Compound	Space group	System	Method	Remark	Result	observed
Ti3W3Al2C4	P3m1	-	SCAN	-	density of states within about 0.4 eV of the Fermi level 0.445 states/eV per atom	-
tetragonal Hf1 S4 Zr1	I$\bar{4}$m2	-	PBE	-	elastic constant C33 41.96 GPa; elastic constant C44 18.68 GPa; Poisson's ratio (Hill average) 0.262; longitudinal speed of sound in a polycrystal 4.481 km/s; transverse speed of sound in a polycrystal 2.545 km/s; elastic Debye temperature 294.0 K	-
YLuP4C4	P4/m	-	PET-MAD-S 1.6 (machine-learned potential)	-	lowest optical phonon at the zone centre (negative if imaginary) 69.92 cm⁻¹	-
monoclinic Al3 As1 Bi2 Ga3 Sb3	Cm	external pressure of 3 GPa	PBE	doubtful: the gap is so narrow that the bands may be inverted	electron effective mass 0.02 electron masses	-
cubic Te1 Zn1	F$\bar{4}$3m	-	HSE06	-	calculated band gap 2.25 eV	band gap = 2.26 eV
CaGeH4	P-6m2	-	LDA	-	formation energy -0.09 eV per atom	-
Hf4Mo3C3N4	I4mm	-	PBE	-	volume 11.4 Å³ per atom	-
MnPtCuNi5	Pmmm	-	PBEsol	-	calculated band gap 0.00 eV	-
orthorhombic Nb1 Ta1	Cmmm	-	PBEsol	without LO-TO splitting	highest zone-center phonon 172 cm⁻¹	-
Co2PdNi2	R-3m	+2% biaxial strain in the (0001) plane	r²SCAN	-	magnetic moment 1.13 μB per atom	-
orthorhombic Al2 As1 Sb1	C222	-	PBE	-	formation energy -0.33 eV per atom	-
K2NiF4-type Sr$_2$ZrO$_4$	-	+2.4% (001) biaxial strain, out-of-plane dimension fixed	rigid-ion Morse (force field)	-	energy relative to the unstrained cell 17.40 meV/atom; mean in-plane stress, positive in tension 6.811 GPa	-
orthorhombic Ge3 O8 Sn1	Pmmm	(001) in-plane biaxial strain of -1.5%	PBE	-	longest distance from Ge to its first shell of neighbours 2.006 Å; strain normal to the (001) plane 0.405 %	-
Ca2Ir2O5	P4/mmm	-	MACE-MPA-0 (machine-learned potential)	-	volume 13.3 Å³ per atom	-
monoclinic Mg1 O2 Zn1	Cm	-	PBEsol	-	electron effective mass 0.26 electron masses	-
hexagonal Cu3 La1 Pt2	P6/mmm	-	vdW-DF2	-	density of states within about 0.2 eV of the Fermi level 0.265 states/eV per atom	-
InGa2PBi2	I-4m2	-	PBEsol	-	lattice constant a 4.318 Å; lattice constant c 18.82 Å; density 6.656 g/cm³; mean distance to the nearest neighbour 2.617 Å; shortest distance from Ga to its first shell of neighbours 2.482 Å; longest distance from Ga to its first shell of neighbours 2.705 Å	-
GaTe	-	sheet	r²SCAN	-	ionization energy 5.51 eV	-
LiNbS3	R3c	-	PBE	without LO-TO splitting	highest zone-center phonon 437 cm⁻¹	-
trigonal As2 Ga2 In1 Sb1	P3m1	+2% (10$\bar{1}$0) biaxial strain, out-of-plane dimension fixed	LDA	-	mean distance to the nearest neighbour 2.534 Å; shortest distance from As to its first shell of neighbours 2.457 Å; longest distance from As to its first shell of neighbours 2.661 Å	-
cubic GaSb	-	+3% uniaxial deformation along [001], cell otherwise fixed	PBE+D3(BJ)	-	energy relative to the unstrained cell 6.240 meV/atom; uniaxial stress, positive in tension 2.283 GPa	-
HfWTi3C5	R3m	-	r²SCAN	doubtful: it includes the strain energy of another functional's geometry	formation energy -0.85 eV per atom	-
gamma-CuTi-type TiAg	-	-	PBEsol	-	volume 16.6 Å³ per atom	TiAg (P4/mmm): volume = 17.17 Å³/atom (diffraction)
trigonal Cr1 O9 W2	P$\bar{3}$m1	-	PBEsol	-	volume 13.0 Å³ per atom	-
trigonal La1 O3 Ti1	P$\bar{3}$m1	external pressure of 10 GPa	LDA	-	largest spin moment on one atom 0.104 μB	La1 O3 Ti1 (orthorhombic, Pnma) at ambient pressure: ordered moment = 0.45 μB (for Ti, 10 K)
L10 MnPd	-	-	revPBE	not the ground state	density of states within about 0.2 eV of the Fermi level 0.405 states/eV per atom; mean Fermi velocity 5.925 10⁵ m/s; spin polarisation near the Fermi level -34.32 %; largest spin moment on one atom 3.954 μB	MnPd (CuAuI type, P4/mmm): ordered moment = 4.4 μB (for Mn, 298 K, neutron diffraction)
monoclinic Mo2 Ta1 W5	Pm	(010) in-plane biaxial strain of +2%	PBEsol	-	longest distance from W to its first shell of neighbours 2.845 Å; strain normal to the (010) plane -1.674 %	-
trigonal Cd1 Hg1 S3 Zn1	P3m1	-	PBE	-	volume 24.3 Å³ per atom	-
rhombohedral Cl3 Cs1 Mg1	R$\bar{3}$m	-	SevenNet-0 (machine-learned potential)	-	shear modulus (Hill average) 9.17 GPa; Young's modulus (Hill average) 23.83 GPa; elastic constant C11 29.92 GPa; elastic constant C12 13.45 GPa; elastic constant C13 11.44 GPa; elastic constant C33 48.45 GPa	-
cubic AlSb	-	-3.6% (001) biaxial strain, out-of-plane dimension fixed	PBE	-	calculated band gap 1.02 eV	unstrained AlSb (F-43m): band gap = 1.6 eV (300 K)
ReSSe	-	sheet, on the lattice of WSSe	r²SCAN	-	density of states within about 0.2 eV of the Fermi level 1.088 states/eV per atom	-
rhombohedral Br1 Cl1 Li1 Na1	R3m	(0001) in-plane biaxial strain of -3%	PBE	-	strain normal to the (0001) plane 1.868 %	-